Calculated properties

Task: estimate the r2SCAN result for TlBaLaCuO5 [C2].
Answer: mean atomic volume 15.0 Å³/atom

Task: estimate the rev-vdW-DF2 result for KAuTe2 [C2/m].
Answer: computed VBM–CBM gap 0.10 eV

Q: What does r²SCAN+U give for rhombohedral NiZrF6 [R-3]?
A: The D_calc is 3.81 g/cm^3 and the energy above the lowest-energy combination of other phases is 19 meV per atom.

Task: estimate the G₀W₀@r²SCAN, before the exciton result for orthorhombic KMgBr3 [Pnma].
Answer: computed G0W0 band gap without excitonic effects 6.37 eV

Q: What does r2SCAN give for GdB2 [Fd-3m]?
A: The mean atomic volume is 12.0 Å³/atom.

Q: What does r²SCAN, harmonic give for rhombohedral Ra2BaTeO6 [R-3]?
A: The lowest Γ-point optical phonon frequency (r2SCAN, negative if imaginary) is 42 cm-1, the ω_max(Γ) (r2SCAN, no LO-TO splitting) is 701 cm-1, the lowest cell-doubling phonon frequency (r2SCAN, negative if imaginary) is 27 cm-1, the r2SCAN most negative phonon frequency (0 if no imaginary modes) is 0 cm-1, the r²SCAN maximum phonon frequency ω_max is 701 cm-1 and the r²SCAN mean phonon frequency is 275 cm-1.

Task: estimate the the RPA on formation and cohesion (on PBEsol's orbitals) result for LiInSi2O6 pyroxene (remark: from fcc In).
Answer: formation energy from exact exchange plus RPA correlation (EXX+RPA) -2.63 eV atom⁻¹

Q: What does r²SCAN+rVV10 give for orthorhombic Co2N [Pnnm]?
A: The mean atomic volume is 9.1 Å³/atom.
In the lab, it shows a volume of 9.52 Å³/atom (diffraction).

Task: estimate the PBE result for cubic Sr2HgSn [Fm-3m].
Answer: mean atomic volume 33.3 Å³/atom

Task: estimate the r2SCAN result for orthorhombic LiSmSn2 [Cmcm].
Answer: ΔH_f -0.60 eV atom⁻¹

Task: estimate the r²SCAN+U fit to orders, Monte Carlo result for tetragonal KFeO2 [I-42d].
Answer: Néel point from a spin-model fit to magnetic orders 767 K
Experiment gives KFeO2 (Pbca) a Néel temperature of 983 K.

Task: estimate the r²SCAN+rVV10 result for monoclinic KAsF4 [C2].
Answer: ΔH_f -2.59 eV atom⁻¹